Simulation summary

B6N5P (space group #155) by HSE06@PBE => calculated band gap 2.60 eV
Hg5STe4 (space group #8), on the lattice of Cd5STe4 by DFT-PBE => calculated band gap 0.00 eV
TiO2 (space group P42/nmc), on the lattice of HfO2 by GW (G0W0@PBE) => calculated band gap 2.88 eV [observed: unstrained TiO2 (phase not stated): band gap 3.22 eV]
NbTeSe, ultrathin sheet by DFT (LDA) => calculated band gap 0.00 eV
B20 ruthenium monosilicide, at 3 GPa by PBEsol0 (remark: doubtful: the step to a band edge, which was taken from another method's bands, may not hold here) => calculated band gap 1.36 eV [observed: RuSi (P213) at ambient pressure: band gap 0.31 eV (activated resistivity)]
Al2NP (space group #156) by PBE0 => calculated band gap 0.83 eV
Rb4AgCl5 (space group #71) by PBE0@PBE => calculated band gap 5.09 eV
In2AlP2As (space group #156) by DFT-PBEsol => calculated band gap 0.60 eV
Ge3Si3N8 (space group #146), +0.8% biaxial strain in the (0001) plane by HSE06@PBE => calculated band gap 4.51 eV
GeSi3O8 (space group #12), -1% biaxial strain in the (010) plane by HSE06@PBE => calculated band gap 6.19 eV
BiTaO4 (bismuth orthotantalate) (space group #65) by AM05 => calculated band gap 1.88 eV [observed: BiTaO4 (phase not stated): band gap 2.6 eV]
In4Ga3AlN8 (space group #81) by DFT-PBE => calculated band gap 0.65 eV
GaIn3O6 (space group #146) by DFT (LDA) => calculated band gap 1.53 eV
theta-aluminium oxide by HSE06@PBE => calculated band gap 6.47 eV [observed: band gap 7.4 eV (θ)]
GaAlAs2 (space group #156), at 0.5 GPa by GW (G0W0@PBEsol) => calculated band gap 1.32 eV
Sr2AgO6I (space group Fm-3m) by DFT-HSE06 => calculated band gap 0.78 eV
SrF2 (strontium difluoride) (space group #136) by HSE06@PBE => calculated band gap 8.38 eV
Ti2N (dititanium nitride) (space group #136), on the lattice of Zr2N by r2SCAN+rVV10 => calculated band gap 0.00 eV
Zr3VO8 (space group #221) by DFT-PBEsol => calculated band gap 0.00 eV
IrAsS (space group #31) by HSE06@PBE => calculated band gap 1.74 eV
Sn3GeSi2N8 (space group #6), +0.75% biaxial strain in the (100) plane by DFT (LDA) => calculated band gap 1.42 eV
corundum-type In2O3 (space group R-3c) by HSE06@PBE => calculated band gap 2.64 eV [observed: optical gap 3.7 eV (corundum (α))]
Na3Cl2Br (space group #139) by HSE06@PBE => calculated band gap 5.89 eV
In2TlScBr6 (space group #225), at 8 GPa by DFT (LDA) => calculated band gap 0.89 eV